vanadyl arsenate (space group No. 129) (on the lattice of VPO5) was studied in PBEsol+U+D3(BJ)-ATM, where its theoretical E<sub>g</sub> equals 2.08 eV. Experiment gives RuAl2 (Fddd) a band gap of 0.3 eV (polycrystal, 95% dense, Arrhenius fit of resistivity above 500 K). TiSi2-type RuAl<sub>2</sub> was studied in HSEsol, where its theoretical E<sub>g</sub> equals 0.59 eV. Within HSE12, Ag2 Cu1 S4 Sb1 (space group No. 82) (on the lattice of Ag2CuAsS4) is found to have a theoretical minimum direct band gap of 1.562 eV. Within MS2, LiTaRuPb intermetallic (space group No. 216) is found to have a volume per atom of 15.9 Å³ per atom. Ge1 O9 Si3 Sn1 (space group No. 5) was studied in r²SCAN, where its avg. distance from Ge to its 4 NNs equals 1.854 Å and its avg. distance from Si to its 4 NNs equals 1.631 Å. bismuth aluminum telluride (BiAlTe<sub>3</sub>) (space group No. 11) was studied in GGA-PBEsol, where its volume per atom equals 31.0 Å³ per atom. FeCoNi2 (space group P4/mmm) (-1% biaxial strain in the (001) plane) was studied in HSE, where its density of states within about 0.2 eV of the Fermi energy equals 0.310 states/eV per atom, its degree of spin polarisation around E<sub>F</sub> equals -48.79 %, its max. atomic spin moment m<sub>s</sub> equals 3.356 μB, its E<sub>strain</sub> equals 1.462 meV atom⁻¹ and its mean in-plane stress σ<sub>∥</sub> (positive = tensile) equals -2.022 GPa. Co8N (space group Fm-3m) (+1.5% shear strain between [001] and [110]) was studied in SevenNet-0 (machine-learned potential), where its E<sub>strain</sub> equals 0.573 meV atom⁻¹ and its shear component of the stress tensor equals 1.171 GPa. Within r2SCAN+rVV10, AlInF4 (space group C2/c) is found to have a theoretical E<sub>g</sub> of 2.65 eV. V<sub>6</sub>IrNi intermetallic (space group No. 200) was studied in r²SCAN, where its room-temperature resistivity equals 66.1 micro-ohm cm. NbMoSi4 (space group C2/m) was studied in GGA-PBEsol, where its density of states within about 0.2 eV of the Fermi energy equals 0.281 states/eV per atom, its G<sub>VRH</sub> equals 155.7 GPa, its Young's modulus E in the Hill approximation equals 370.7 GPa, its ħω_p (directional average) equals 3.938 eV, its ⟨ρλ⟩ (orientational average) equals 17.89 10⁻¹⁶ Ω m² and its ν (Hill average) equals 0.191. Experiment gives unstrained NbRu2Al (Fm-3m) a volume of 14.43 Å³/atom (diffraction). Heusler NbRu<sub>2</sub>Al (+1% uniaxial strain along [111]) was studied in r2SCAN+rVV10, where its volume per atom equals 14.6 Å³ per atom. Within LAK, Ra2SrBr6 (space group P-62m) is found to have a directionally averaged hole effective mass (harmonic mean) of 0.989 mₑ. Bi2O2Se (space group I4/mmm) (at 2.5 GPa) was studied in PBE0, where its theoretical minimum direct band gap equals 2.943 eV. Within r²SCAN, barium lead nitride (BaPb<sub>2</sub>N<sub>2</sub>) (space group No. 164) is found to have a volume per atom of 22.6 Å³ per atom. Within HSE, ScPtCo2 (space group P4/mmm) (at 10 GPa) is found to have a density of states within about 0.2 eV of the Fermi energy of 0.238 states/eV per atom, a degree of spin polarisation around E<sub>F</sub> of -47.35 % and a max. atomic spin moment m<sub>s</sub> of 1.776 μB. Experimentally, unstrained AgAlO2 (3-layer polytype, R-3m) has a highest zone-centre phonon of 711 cm⁻¹ (powder, Raman). delafossite silver aluminate (space group No. 166) (+0.8% biaxial strain in the (0001) plane) was studied in GGA-PBEsol (remark: without LO-TO splitting), where its maximum zone-center phonon frequency (no LO-TO splitting) equals 690 1/cm. Within SCAN, Se1 Sn2 Te1 (space group No. 25) is found to have a volume per atom of 30.4 Å³ per atom. infinite-layer LaNiO<sub>2</sub> was studied in HSE (remark: doubtful), where its net magnetization equals 0.24 μB/atom. Within HSE, hafnium nickel phosphide (HfNiP) (space group No. 187) (+1.2% biaxial strain in the (0001) plane) is found to have a theoretical E<sub>g</sub> of 0.00 eV. Within vdW-DF2, zirconium ruthenium iodide (ZrRuI<sub>6</sub>) (space group No. 157) is found to have a volume per atom of 38.1 Å³ per atom. As1 Mg2 Sb3 Sr4 (space group No. 8) was studied in HSE, where its theoretical minimum direct band gap equals 1.601 eV. gold tin arsenide (AuSnAs) (space group No. 5) was studied in SevenNet-l3i5 (machine-learned potential), where its volume per atom equals 26.7 Å³ per atom. PdNiTe4 (space group P2/m) (+2.25% shear strain between [001] and [010]) was studied in PBEsol+DMFT, where its largest screened d-shell local moment in the paramagnetic phase equals 0.078 μB, its largest unscreened (instantaneous) d-shell local moment equals 1.012 μB and its mass enhancement factor equals 1.092.